Cs2RbBiF6 (Fm-3m): calculated and measured properties

Volume. Calculations give 23.62 Å³/atom with r2SCAN, 24.2 Å³/atom with AM05, 21.79 Å³/atom with LDA, 24.83 Å³/atom with PBE, 23.32 Å³/atom with SOGGA, 24.58 Å³/atom with BLYP, 24.23 Å³/atom with HSE06, 24.76 Å³/atom with PET-OMat-S (machine-learned potential), 23.38 Å³/atom with PET-OMAD-S (machine-learned potential), 23.4 Å³/atom with PBEsol, 24.22 Å³/atom with PBE0 and 23.55 Å³/atom with PET-MAD-S 1.6 (machine-learned potential). Experiment gives 22.96 Å³/atom (diffraction).

Lattice constant a. Calculations give 9.897 Å with HSE06, 9.81 Å with r2SCAN, 9.552 Å with LDA and 9.975 Å with PBE. Experiment gives 9.72 Å (diffraction).